Computed values

With SOGGA, we obtain for Ag2NiCo (space group P-6m2, hexagonal) an electronic density of states near the Fermi level (within about 0.2 eV) of 1.083 states/eV per atom, a spin polarisation in the vicinity of the Fermi level of -61.16 % and a maximum spin magnetic moment on a single atom of 1.792 Bohr magnetons.
With DFT (PBEsol), we obtain for In2TlNaICl3 (space group Pm, monoclinic) a softest optical mode frequency at q = 0 (negative if unstable) of 28.11 cm^-1, a direction-averaged optical dielectric constant of 5.661 and a long-wavelength index of refraction (isotropic average) of 2.379.
With vdW-DF2, we obtain for Cd6SSeTe4 (space group P-3m1, trigonal) an electronic density of states near the Fermi level (within about 0.4 eV) of 0.428 states/eV per atom.
With r2SCAN+rVV10, we obtain for PoSe2 (space group R-3m, rhombohedral) a cell volume per atom of 29.5 Å3/atom.
Calculations on Ni4Ta3 (space group I4/mmm, tetragonal) (+2% uniaxial strain along [100], other dimensions held) with r2SCAN meta-GGA yield a mean nearest-neighbour (NN) spacing of 2.594 angstrom, a shortest bond length from Ta to its first coordination sphere of 2.593 angstrom and a d_max from Ta to its first coordination shell of 3.207 angstrom.
Calculations on Cr3Mo3Si2 (space group R-3) (at 2.5 GPa) with SevenNet-0 (machine-learned potential) yield a cell volume per atom of 13.2 Å3/atom.
Calculations on AlHfS2 (space group R-3m, rhombohedral) (on the lattice of HfInS2) with r2SCAN meta-GGA yield an electronic density of states near the Fermi level (within about 0.2 eV) of 0.401 states/eV per atom, an average Fermi velocity of 5.967 10⁵ m/s, an elastic constant C11 of 91.43 GPa, an elastic constant C12 of 24.42 GPa, an elastic constant C13 of -11.21 GPa and an elastic constant C33 of 11.39 GPa.
Calculations on Sb2Se2Te (space group R3m, rhombohedral) with optPBE-vdW yield a cell volume per atom of 30.4 Å3/atom. Measurements on it find a volume of 28.79 Å³/atom (diffraction).
Calculations on Al5Mo (space group P6_322, hexagonal) with r2SCAN meta-GGA yield a formation energy from the elements of -0.27 eV/atom.
With DFT (PBEsol), we obtain for niobium digermanide (space group I4/mmm, tetragonal) (-1.5% biaxial strain in the (001) plane) an electronic density of states near the Fermi level (within about 0.2 eV) of 0.294 states/eV per atom, an average Fermi velocity of 7.014 10⁵ m/s, a strain energy of 8.502 meV atom⁻¹ and a mean in-plane stress σ_∥ (positive = tensile) of -5.431 GPa.
With DFT (PBEsol), we obtain for AlMn3B4 (space group Pmmm, orthorhombic) (+1% biaxial strain in the (001) plane) an electronic density of states near the Fermi level (within about 0.2 eV) of 0.469 states/eV per atom, a spin polarisation in the vicinity of the Fermi level of 23.44 %, a maximum spin magnetic moment on a single atom of 1.642 Bohr magnetons, a MCA energy (positive for easy-axis anisotropy) of 0.017 meV atom⁻¹, a uniaxial magnetocrystalline anisotropy constant K_u (positive for easy axis) of 0.326 MJ/m³ and an atomic orbital magnetic moment (most magnetic element) of -0.005 Bohr magnetons.
With HSE06 hybrid DFT, we obtain for CaSrNI (space group P6_3mc, hexagonal) a calculated min. direct gap of 3.204 eV, a Voigt–Reuss–Hill shear modulus of 29.73 GPa, a Hill-averaged Young's modulus of 74.29 GPa, an energy per atom referenced to the R-3m structure of -1.53 meV atom⁻¹, a Hill-averaged Poisson ratio of 0.249 and a longitudinal wave velocity of the polycrystalline aggregate of 4.454 km s⁻¹.
With Stillinger-Weber (force field), we obtain for Cd2Zn4SeTe5 (space group P3m1) a bulk modulus B of 51 GPa.
With HSE06 hybrid DFT, we obtain for MnPd2In (space group Fm-3m) a calculated E_g of 0.00 eV.
Calculations on Bi2FeTb6 (space group P-62m, hexagonal) with DFT (PBEsol) (remark: doubtful) yield a total magnetic moment per atom of 3.98 Bohr magnetons per atom.
With HSE06+BSE, we obtain for AlNa2H5 (space group P4/mmm, tetragonal) (+3.6% biaxial strain in the (110) plane) an optical transition energy (median) of 5.337 eV.
Calculations on CaLi2GeSe4 (space group I-42m, tetragonal) with r2SCAN meta-GGA yield an elastic constant C33 of 46.80 GPa, an elastic constant C44 of 20.99 GPa, a Hill-averaged Poisson ratio of 0.295, a longitudinal wave velocity of the polycrystalline aggregate of 3.944 km s⁻¹, an aggregate shear-wave velocity V_S of 2.126 km s⁻¹ and a θ_D^el of 247.9 K.
Calculations on NiAg8In5 (space group Amm2) (-1% biaxial strain in the (001) plane) with DFT (PBEsol) yield a calculated E_g of 0.00 eV.
Calculations on strontium metatantalate (space group P4/mmm, tetragonal) (-1% biaxial strain in the (001) plane) with DFT (PBEsol) yield a cell volume per atom of 13.5 Å3/atom. Measurements on unstrained SrTa2O6 (Pnma) find a volume of 13.12 Å³/atom (diffraction).
With DFT (PBEsol), we obtain for Co3W (space group Pm-3n, cubic) (spins ferromagnetic) a total magnetic moment per atom of 0.67 Bohr magnetons per atom.
Calculations on Ir3Re (space group P6_3/mmc, hexagonal) with DFT (PBEsol) yield a cell volume per atom of 14.1 Å3/atom.
Calculations on Si2GeC3 (space group Cm, monoclinic) with DFT (PBEsol) yield a total energy with respect to the Cm configuration with 50% unlike-atom pairs of 11.96 meV atom⁻¹.
Calculations on β-ZrSi (space group Cmcm) (-2% uniaxial strain along [001]) with HISS yield an electronic density of states near the Fermi level (within about 0.2 eV) of 0.215 states/eV per atom, an average Fermi velocity of 5.887 10⁵ m/s, a strain energy of 4.387 meV atom⁻¹ and a stress along the uniaxial loading direction (positive for tension) of -4.210 GPa.
Calculations on NiSrF4 (space group Cmcm, orthorhombic) with SOGGA (remark: doubtful) yield a hole effective mass (harmonic mean over directions) of 2.773 m₀.
Calculations on cobalt trichloride (space group C2/m, monoclinic) with DFT-LDA yield a cell volume per atom of 18.6 Å3/atom.
Calculations on Mn2GeIn (space group P4/mmm, tetragonal) with DFT (PBEsol) yield a total magnetic moment per atom of 0.93 Bohr magnetons per atom.
Calculations on MgSnCd3Se5 (space group R3m, rhombohedral) with DFT (PBEsol) yield a formation energy from the elements of -0.62 eV/atom.
Calculations on Hf3Mo4N7 (space group C2/m) with MACE-MPA-0 (machine-learned potential) (remark: without LO-TO splitting) yield a highest-frequency Γ mode without LO–TO splitting of 601 cm^-1.
With HSE06 hybrid DFT, we obtain for Fe2Ru2V3 (space group C2/m, monoclinic) (spins parallel) a total magnetic moment per atom of 0.28 Bohr magnetons per atom.
Calculations on MnSrTeO6 (space group P312, trigonal) with DFT (PBEsol) yield an average electron effective mass of 0.90 m₀.
With PBEsol+SOC, we obtain for CoLaGe (space group P4/nmm, tetragonal) (on the lattice of LaCoSi) a total magnetic moment per atom of 0.07 Bohr magnetons per atom.
Calculations on Mg2NCl (space group R-3m) with r2SCAN meta-GGA (remark: without LO-TO splitting) yield a highest-frequency Γ mode without LO–TO splitting of 488 cm^-1.